Task: estimate the PET-OMAD-S (machine-learned potential) result for B11 TiAg.
Answer: shear modulus (Hill average) 32.36 GPa, Young's modulus (Hill average) 88.49 GPa, elastic constant C11 188.2 GPa, elastic constant C12 48.05 GPa, elastic constant C13 91.24 GPa and elastic constant C33 165.0 GPa

Task: estimate the DFT (PBEsol) result for tetragonal platinous sulfide (space group P4₂/mmc) (at 10 GPa).
Answer: shear modulus (Hill average) 25.71 GPa, Young's modulus (Hill average) 73.85 GPa, elastic constant C11 252.4 GPa, elastic constant C12 101.0 GPa and elastic constant C13 196.0 GPa

Task: estimate the DFT (PBEsol) result for gallium mononitride.
Answer: shear modulus (Hill average) 106.9 GPa, Young's modulus (Hill average) 270.0 GPa, elastic constant C11 345.2 GPa, elastic constant C12 129.8 GPa and elastic constant C13 94.12 GPa
Experiment gives it a shear modulus of 118 GPa, a Young's modulus of 287 GPa (wurtzite), a C11 of 390 GPa (wurtzite, single crystal, bulk), a C12 of 145 GPa (single crystal, 300 K) and a C13 of 106 GPa (wurtzite).

Task: estimate the rigid-ion Morse (force field) result for rock-salt SrO (space group Fm-3m).
Answer: shear modulus (Hill average) 41.56 GPa, Young's modulus (Hill average) 105.5 GPa, elastic constant C11 171.5 GPa, elastic constant C12 28.42 GPa, elastic constant C44 28.41 GPa and Poisson's ratio (Hill average) 0.269
As measured, it has a shear modulus of 59 GPa (cubic, 293 K, polycrystal average from single-crystal data), a Young's modulus of 146.9 GPa (240 K, Hill average of single-crystal elastic constants), a C11 of 160.1 GPa (rock salt, single crystal), a C12 of 43.5 GPa (rock salt, single crystal), a C44 of 55.6 GPa (298 K) and a Poisson's ratio of 0.21.

Q: What does DFT (PBEsol) give for NaInSe2 (space group R-3m) (-1.2% biaxial strain in the (0001) plane)?
A: The shear modulus (Hill average) is 26.64 GPa, the Young's modulus (Hill average) is 66.90 GPa, the elastic constant C11 is 96.30 GPa, the elastic constant C12 is 32.50 GPa and the elastic constant C13 is 24.04 GPa.

Task: estimate the PET-OMat-S (machine-learned potential) result for tetragonal TiCoCu₂ (space group P4mm).
Answer: shear modulus (Hill average) 30.55 GPa, Young's modulus (Hill average) 85.75 GPa, elastic constant C11 172.1 GPa, elastic constant C12 170.9 GPa, elastic constant C13 113.3 GPa and elastic constant C33 196.0 GPa

Task: estimate the DFT (PBEsol) result for ScGaN2 (space group R-3m) (-0.5% biaxial strain in the (0001) plane).
Answer: shear modulus (Hill average) 110.5 GPa, Young's modulus (Hill average) 285.2 GPa, elastic constant C11 443.6 GPa, elastic constant C12 144.4 GPa and elastic constant C13 107.1 GPa

Task: estimate the SevenNet-0 (machine-learned potential) result for tetragonal Ag₂InGe (space group P4/mmm).
Answer: shear modulus (Hill average) 2.44 GPa, Young's modulus (Hill average) 7.23 GPa, elastic constant C11 78.24 GPa, elastic constant C12 71.30 GPa, elastic constant C13 66.71 GPa and elastic constant C33 86.20 GPa

Task: estimate the PET-OMAD-S (machine-learned potential) result for zinc-blende AlP (space group F-43m).
Answer: shear modulus (Hill average) 42.97 GPa, Young's modulus (Hill average) 109.9 GPa, elastic constant C11 121.3 GPa, elastic constant C12 63.66 GPa, elastic constant C44 56.20 GPa and Poisson's ratio (Hill average) 0.279

Task: estimate the PET-OMAD-S (machine-learned potential) result for half-Heusler LiGaSi.
Answer: shear modulus (Hill average) 41.59 GPa, Young's modulus (Hill average) 101.8 GPa, elastic constant C11 108.2 GPa, elastic constant C12 37.81 GPa, elastic constant C44 46.51 GPa and Poisson's ratio (Hill average) 0.223

Task: estimate the DFT (PBEsol) result for AlBAs2 (space group P-4m2).
Answer: shear modulus (Hill average) 61.90 GPa, Young's modulus (Hill average) 152.8 GPa, elastic constant C11 186.5 GPa, elastic constant C12 27.74 GPa and elastic constant C13 62.72 GPa

Task: estimate the PET-OMAD-S (machine-learned potential) result for hexagonal lutecium (space group P6₃/mmc) (at 0.5 GPa).
Answer: shear modulus (Hill average) 27.54 GPa, Young's modulus (Hill average) 69.66 GPa, elastic constant C11 90.84 GPa, elastic constant C12 33.42 GPa, elastic constant C13 23.72 GPa and elastic constant C33 100.9 GPa
Experimentally, Lu (P63/mmc) at ambient pressure has a shear modulus of 27.2 GPa (single crystal, Hill average of measured single-crystal constants), a C11 of 86.2 GPa (single crystal), a C12 of 32 GPa (single crystal) and a C13 of 28 GPa (single crystal). Experimentally, Lu (hcp, P63/mmc) at ambient pressure has a Young's modulus of 68.6 GPa (300 K) and a C33 of 81.83 GPa (single crystal, 198 K).

Task: estimate the PET-OMAD-S (machine-learned potential) result for monoclinic ordered Mg₀.₂₅Cd₀.₇₅Te (space group Cm).
Answer: shear modulus (Hill average) 12.34 GPa, Young's modulus (Hill average) 33.46 GPa, highest zone-centre vibration of the computed cell 249.3 cm⁻¹, energy of mixing from CdTe and MgTe in the P63mc structure 2.819 meV/atom, Poisson's ratio (Hill average) 0.355 and longitudinal speed of sound in a polycrystal 3.216 km/s

Q: What does DFT (PBEsol) give for tetragonal ordered AlP₀.₅As₀.₅ (space group P4̄m2)?
A: The shear modulus (Hill average) is 42.46 GPa, the Young's modulus (Hill average) is 108.1 GPa, the elastic constant C11 is 144.9 GPa, the elastic constant C12 is 33.65 GPa and the elastic constant C13 is 60.24 GPa.

Q: What does PET-OMAD-S (machine-learned potential) give for orthorhombic HfAlB₄ (space group Pmmm)?
A: The shear modulus (Hill average) is 142.7 GPa, the Young's modulus (Hill average) is 351.3 GPa, the highest zone-centre vibration of the computed cell is 949.9 cm⁻¹, the energy of mixing from HfB2 and AlB2 in the P6/mmm structure is 41.89 meV/atom, the Poisson's ratio (Hill average) is 0.231 and the longitudinal speed of sound in a polycrystal is 7.370 km/s.

Task: estimate the PET-OMAD-S (machine-learned potential) result for cubic ordered Cs₀.₇₅K₀.₂₅Br (space group Pm3̄m).
Answer: shear modulus (Hill average) 5.94 GPa, Young's modulus (Hill average) 15.43 GPa, highest zone-centre vibration of the computed cell 85.45 cm⁻¹, energy of mixing from KBr and CsBr in the Fm-3m structure 20.07 meV/atom, Poisson's ratio (Hill average) 0.299 and longitudinal speed of sound in a polycrystal 2.413 km/s